Simulation summary

hexagonal close-packed barium
functional: r2SCAN meta-GGA
mean atomic volume: 66 Å^3/atom
experiment: Ba (Im-3m): volume = 63.44 Å³/atom (300 K, diffraction)

Cu2ZnO4 (Fd-3m)
functional: r²SCAN+U
shear modulus: 69 GPa
Young's modulus: 185 GPa

sodium hexafluorophosphate (NaPF6) (Fm-3m)
functional: r2SCAN meta-GGA
density: 2.39 g/cm3
signed distance to the hull of all other phases (positive above): 8 meV/atom
cohesive energy per atom: 4.17 eV/atom
experiment: density = 2.369 g/cm³ (298 K)

Ba7Gd6NiTe12 (R-3)
functional: r2SCAN meta-GGA
density: 5.87 g/cm3
signed distance to the hull of all other phases (positive above): 76 meV/atom
cohesive energy per atom: 4.41 eV/atom